Calculated properties

Q: What does GGA-PBEsol give for the (110) surface of Ni (Fm-3m) (14.7 Å film)?
A: The calculated Eg is 0.00 eV.
Measurements on bulk Ni (Fm-3m) find a band gap of 0 eV (a metal, no gap).

Q: What does r²SCAN give for a substitutional Bi impurity at the Se site in defect chalcopyrite HgGa2Se4 (12.5% Bi substitution)?
A: The cell parameter a is 5.813 Å, the unit-cell edge length c is 11.26 Å, the doped-site bond distance d_avg, averaged over the 3 nearest neighbours is 2.762 Å and the change in average atomic volume is 3.753 %.

Task: estimate the GGA-PBE result for the neutral Ga vacancy in GaAlO3 (R-3) (40-atom cell, chemical potentials of the pure elements) (remark: doubtful: it includes the strain energy of another functional's geometry).
Answer: E_f 8.87 eV

Task: estimate the r²SCAN result for a neutral Ti vacancy in rutile TiO2 (P42/mnm) (24-atom cell, O-rich) (remark: doubtful).
Answer: E_f 5.85 eV

Q: What does GGA-PBE give for a (0001)-cut slab of GeO2 (film thickness ~10 Å)?
A: The cell parameter a is 5.086 Å, the cell parameter along the b axis is 8.809 Å, the mean distance to the closest neighbouring atom is 1.770 Å and the separation of the outermost nuclei along the surface normal is 7.191 Å.

Task: estimate the PET-OMat-S+D3(BJ) (machine-learned potential) result for W3MoSe4TeS3 (Pm).
Answer: bulk modulus B0 57 GPa

Task: estimate the GGA-PBEsol result for TiNbO4 (100) (Cmmm) (13.2-Å-thick slab).
Answer: electronic density of states near the Fermi level (within about 0.2 eV) 0.475 states/eV per atom

Task: estimate the GGA-PBE result for the neutral S vacancy (next to 3 Mg and 2 Mn) in MgMnS2 (Pm) (32-atom cell, chemical potentials of the pure elements).
Answer: E_f 3.55 eV

Task: estimate the GGA-PBEsol result for the (001) surface of HfTa2Si6 (C222) (6.6 Å film).
Answer: work function Φ 4.18 eV

Task: estimate the rVV10 result for ordered MoSSe0.25Te0.75 (P3m1) (remark: doubtful: it includes the strain energy of another functional's geometry).
Answer: ΔEf -0.52 eV atom⁻¹

Task: estimate the GGA-PBEsol result for TaVO5 (P21/m).
Answer: calculated min. direct gap 1.734 eV

Task: estimate the GGA-PBEsol result for Ga5P4Sb (I-4m2).
Answer: hole eff. mass (directional harmonic avg.) 0.175 m_e, Voigt–Reuss–Hill shear modulus 46.67 GPa, Young's modulus E in the Hill approximation 116.2 GPa, single-crystal elastic constant C11 148.3 GPa and single-crystal elastic constant C12 26.10 GPa

Q: What does PET-OMat-S+D3(BJ) (machine-learned potential) give for ScSbSeTe2 (R3m)?
A: The single-crystal elastic constant C44 is 19.00 GPa and the Poisson's ratio (Voigt–Reuss–Hill average) is 0.258.

Q: What does r²SCAN+rVV10 give for a substitutional Br impurity at the Te site (3-fold site) in GeBi2Te4 (R-3m) (1-in-16 replacement)?
A: The ΔE_sub is -0.16 eV.

Task: estimate the r²SCAN result for Ti3Ag (Pm-3m).
Answer: Fermi-level density of states 2.126 states/eV per atom and average vF 1.421 10⁵ m/s

Task: estimate the r²SCAN result for In2GaAsSb2 (010) (Imm2) (11.4-Å-thick slab).
Answer: mean distance to the closest neighbouring atom 2.778 Å, z_max − z_min of the slab's atomic positions 9.166 Å and shortest interatomic contact 2.632 Å

Task: estimate the MEAM (force field) result for CoCu (P4/mmm) (remark: doubtful: the cell and its end members may not have kept one structure).
Answer: alloy formation energy referenced to the Fm-3m phases of copper and cobalt 172.2 meV atom⁻¹

Q: What does GLLB-SC give for a 2D sheet of ordered Hf0.5Zr0.5S2 (P2/m) (3L)?
A: The hole eff. mass (directional harmonic avg.) is 0.319 m_e.

Task: estimate the GGA-PBEsol result for Mg3Si2GeN3P3 (P31m).
Answer: average high-frequency dielectric constant 7.499 and mean long-wavelength refractive index 2.738

Q: What does LDA give for a substitutional I impurity at the S site in ordered InSe0.75S0.25 (P3m1) (1-in-4 replacement) (remark: doubtful)?
A: The total spin moment per cell is 0.001 Bohr magnetons and the maximum atom-resolved spin moment is 0.000 Bohr magnetons.

Q: What does GGA-PBEsol give for substitutional Pd in Ag (1-in-27 replacement) (remark: doubtful: it includes the strain energy of another functional's geometry)?
A: The ΔE_sub is -0.12 eV.

Task: estimate the WC result for a neutral Tl interstitial in TlVC2 (R3m) (28-atom cell, from the pure elements) (remark: doubtful: it includes the strain energy of another functional's geometry).
Answer: E_f 0.94 eV

Task: estimate the GGA-PBE result for PdInSn (11-20) (P3m1) (5.1-Å-thick slab).
Answer: calculated Eg 0.00 eV

Q: What does GGA-PBE give for the (11-20) surface of Ge3Si (P3m1) (7.9 Å film, hydrogen-capped) (remark: doubtful: it includes the strain energy of another functional's geometry)?
A: The surface formation energy with respect to the bulk and H2 molecules is 0.296 J m⁻².